We ran r²SCAN on KCrO2 (R-3m) and found that its bulk elastic modulus is 129 GPa.
We ran r2SCANh on Ag16Sn7WTe8S16 (Fmm2) and found that its ρ is 5.47 g/cm3 and its signed distance to the hull of all other phases (positive above) is 79 meV atom⁻¹.
When the neutral La vacancy in BiLa3O2 (I4/mmm, no. 139) is calculated with r²SCAN, the net magnetic moment of the vacancy supercell relative to the pristine supercell is 0.00 μB.
We ran r²SCAN on CaSi4O9 (P-6c2, no. 188) and found that its formation energy per atom is -3.0 eV per atom.
When MgAg2SiTe4 (I-4, no. 82) is calculated with r2SCAN+rVV10, the total (electronic + ionic) dielectric constant ε0 for screening of a point charge is 9.7.
When Ga7Fe5Nd (Imm2, no. 44) is calculated with r²SCAN, the elongation of the Wulff shape is 1.025, the Wulff shape flatness is 1.03, the largest {hkl} Wulff area fraction is 18 %, the surface energy weighted by Wulff facet area fractions is 1.42 J m-2, the formation energy of a 5 nm nanoparticle is -0.088 eV per atom and the particle sphericity from the Wulff construction is 0.95.
When Mg15SrTe8S8 (C2, no. 5) is calculated with HSEsol, the theoretical energy gap is 3.2 eV.
In the lab, CuS2 (Pa-3) shows a bulk modulus of 98.8 GPa (powder, X-ray diffraction to 7 GPa). When CuS2 (copper disulphide) (Pnnm, no. 58) is calculated with r²SCAN, the bulk elastic modulus is 87 GPa.